Simulation summary

Ca2 O9 Ti5 (P-1, no. 2) | r²SCAN+U | formation energy -3.17 eV per atom
La3NiBi (Pnma) | r²SCAN | shear modulus 15 GPa | Young's modulus 41 GPa
Ag5 Al1 S4 (I-4, no. 82) | r²SCAN | volume 19.8 Å³ per atom
α-tin(II) sulfide | HSE06 with spin-orbit coupling | excess of the least direct gap over the band gap by HSE06 with spin-orbit coupling 0.52 eV | narrowing of HSE06's band gap by spin-orbit coupling 0.03 eV
Ca3 Dy2 O6 (C2/m, no. 12) | HSE06 (remark: 4f levels left out) | calculated least direct gap 5.68 eV
Pt7 Te13 (0001) surface (P3, no. 143) | RPBE | adsorption energy of H by RPBE 0.00 eV
Na3TaSe4 (I-43m) | r²SCAN+rVV10 | density 4.64 g/cm³ | energy above competing phases 23 meV/atom | cohesive energy 3.96 eV/atom
inverse spinel copper(II) gallate (P4122, no. 91) | HSE06 | volume 10.2 Å³ per atom
Cu2 Ni2 Se1 Te5 (100) surface (Pmmn, no. 59), slab: large | r²SCAN | adsorption energy of O by r2SCAN 1.69 eV | adsorption energy of OH by r2SCAN 0.34 eV | adsorption energy of O less that of OH by r2SCAN 1.34 eV
MnSiO3 (P21/c) | r²SCAN+U | density 3.78 g/cm³ [experimental value: density 3.819 g/cm³ (primitive clinopyroxene)]
CuI (Pnma), interstitial H | r²SCAN, against HSE06's band edges | defect's donor level, below the conduction-band bottom 2.21 eV | defect's acceptor level, above the valence-band top 1.28 eV | defect's deepest level, from the nearer band edge 1.28 eV | formation energy of interstitial H⁺ at the valence-band top 1.25 eV
PtTe2 (platinum ditelluride) (R-3m, no. 166) | r²SCAN+rVV10 | calculated band gap 0.00 eV [experimental value: PtTe2 (1T monolayer, P-3m1): band gap 0.51 eV (monolayer, film, scanning tunneling spectroscopy)]